Ru2In3Pb (#47) was studied in r²SCAN+SOC, where its average volume per atom equals 21.6 Å³ per atom.
CaCo2Sn2 (I4/mmm) was studied in HISS+SOC, where its average volume per atom equals 19.6 Å³ per atom.
Within rev-vdW-DF2, SnW2Se8 (#164) is found to have an average volume per atom of 29.5 Å³ per atom.
Within vdW-DF2, TiSn2Pt2Se10 (P3m1) is found to have an average volume per atom of 26.7 Å³ per atom.
Co4Ni4N (#139) (+2.4% uniaxial strain along [001]) was studied in HSE (remark: doubtful), where its average volume per atom equals 11.2 Å³ per atom.
Nb3W2Mo3 (#71) (+1% biaxial strain in the (001) plane) was studied in r²SCAN, where its average volume per atom equals 16.7 Å³ per atom.
Within DFT-LDA, SnS (#129) (started as P4/nmm) is found to have an average volume per atom of 23.8 Å³ per atom. When SnS (Pnma) is measured, the volume is 24.19 Å³/atom (diffraction).
Within AM05, Ge2HgS2Te (P-3m1) (at 4.5 GPa) is found to have an average volume per atom of 20.7 Å³ per atom.
Within r²SCAN, Ca2AlGaN2 (Pmma) is found to have an average volume per atom of 16.0 Å³ per atom.
Within r²SCAN+D3(BJ), ZrSe3 (#63) (-2% biaxial strain in the (010) plane) is found to have an average volume per atom of 23.6 Å³ per atom. As measured, unstrained ZrSe3 (P21/m) has a volume of 23.89 Å³/atom (diffraction).
Within DFT-LDA, Hg4S2SeTe (#115) is found to have an average volume per atom of 27.8 Å³ per atom.
Within DFT-LDA, AlGaN2 (#156) is found to have an average volume per atom of 10.9 Å³ per atom.
Within PET-MAD-S 1.6 (machine-learned potential), Cu3AsSe4 (#7) is found to have an average volume per atom of 21.4 Å³ per atom.
AlB2N2P (#156) was studied in r²SCAN, where its average volume per atom equals 9.4 Å³ per atom.
Within GGA-PBEsol, ZrRh (Pm-3m) is found to have an average volume per atom of 17.2 Å³ per atom. In the lab, ZrRh (Pm-3m) shows a volume of 17.24 Å³/atom (diffraction).
Within GGA-PBEsol, CaZrO3 (#38) is found to have an average volume per atom of 13.9 Å³ per atom. Experimentally, CaZrO3 (Pm-3m) has a volume of 12.99 Å³/atom (diffraction).
Within SevenNet-l3i5+D3(BJ) (machine-learned potential), C2H10BN (#14) (at 3 GPa) is found to have an average volume per atom of 6.7 Å³ per atom.
Within MS-PBEl, ScNbMnFe (#131) (+4.5% biaxial strain in the (001) plane) is found to have an average volume per atom of 15.5 Å³ per atom.
Within GGA-PBEsol, GdC2 (#15) is found to have an average volume per atom of 14.0 Å³ per atom.
SiGe3 (#156) (+3% biaxial strain in the (0001) plane) was studied in GGA-PBEsol, where its average volume per atom equals 23.1 Å³ per atom.
Within GGA-PBEsol, Au7Ag2In2 (#12) is found to have an average volume per atom of 18.9 Å³ per atom.
Ba2MgAgAl4 (C2/m) (+1.6% uniaxial strain along [010]) was studied in r²SCAN, where its average volume per atom equals 28.7 Å³ per atom.
Within GGA-PBEsol, Zr2PbP (P63/mmc) is found to have an average volume per atom of 21.1 Å³ per atom.
Cr2TiNbN4 (#8) was studied in GGA-PBEsol, where its average volume per atom equals 9.2 Å³ per atom.
Within r²SCAN+D3(BJ), In2B3N4As (#44) is found to have an average volume per atom of 11.5 Å³ per atom.
RbMg4Sb3 (#123) (+0.5% uniaxial strain along [001]) was studied in r²SCAN+D4, where its average volume per atom equals 31.0 Å³ per atom.
Within r²SCAN, Sc3Ni2Ag3 (P-62m) is found to have an average volume per atom of 17.3 Å³ per atom.
Within r²SCAN, FeCo2Al4 (#139) (remark: doubtful) is found to have an average volume per atom of 13.0 Å³ per atom.
Within rVV10, TaMnSe5 (P21/m) (-0.75% uniaxial strain along [010]) (remark: not the ground state) is found to have an average volume per atom of 22.4 Å³ per atom.
Sc2Al3P3S3 (#25) was studied in PET-OMat-S (machine-learned potential), where its average volume per atom equals 24.3 Å³ per atom.
Within GGA-PBEsol, In5AlP6 (C2/m) is found to have an average volume per atom of 19.6 Å³ per atom.
TiFe2Al (#123) (-0.75% biaxial strain in the (100) plane) was studied in GGA-PBEsol, where its average volume per atom equals 11.9 Å³ per atom.